Computed values

Y2PtSi in Amm2, orthorhombic was studied in PET-OMAD-S (machine-learned potential), where its shear modulus (VRH average) equals 41.54 GPa, its VRH Young's modulus equals 108.5 GPa, its isotropic Poisson ratio (VRH) equals 0.306, its longitudinal sound velocity vl (polycrystalline) equals 4.404 km/s, its polycrystalline transverse sound velocity equals 2.328 km/s and its θD^el equals 277.7 K.
tellurium (Te) in C2, monoclinic was studied in LDA, where its shear modulus (VRH average) equals 23.45 GPa, its VRH Young's modulus equals 58.60 GPa, its isotropic Poisson ratio (VRH) equals 0.250, its longitudinal sound velocity vl (polycrystalline) equals 3.264 km/s, its polycrystalline transverse sound velocity equals 1.885 km/s and its θD^el equals 196.0 K. As measured, Te (A8, P3121) has a shear modulus of 15.7 GPa. As measured, Te (P3121) has a Young's modulus of 41 GPa and a longitudinal speed of sound of 2.61 km/s. As measured, Te (P3221) has a transverse speed of sound of 1.41 km/s (polycrystal, 98% dense, ultrasonic pulse-echo). As measured, Te (hexagonal, P3121) has a Poisson's ratio of 0.33. As measured, Te (trigonal, P3121) has a Debye temperature of 153 K.
Rb2Li2PbO4 in C2/m, monoclinic was studied in MACE-MPA-0 (machine-learned potential), where its shear modulus (VRH average) equals 25.60 GPa, its VRH Young's modulus equals 66.77 GPa, its isotropic Poisson ratio (VRH) equals 0.304, its longitudinal sound velocity vl (polycrystalline) equals 4.057 km/s, its polycrystalline transverse sound velocity equals 2.151 km/s and its θD^el equals 288.9 K.
Ta3V3RhNi in R3 was studied in PET-OMat-S (machine-learned potential), where its shear modulus (VRH average) equals 86.21 GPa, its VRH Young's modulus equals 225.9 GPa, its frequency of the highest optical mode at Γ in the computed cell equals 328.1 1/cm, its mixing enthalpy with respect to Pm-3 V6RhNi and Pm-3 Ta6RhNi equals 28.20 meV atom⁻¹, its isotropic Poisson ratio (VRH) equals 0.310 and its longitudinal sound velocity vl (polycrystalline) equals 5.144 km/s.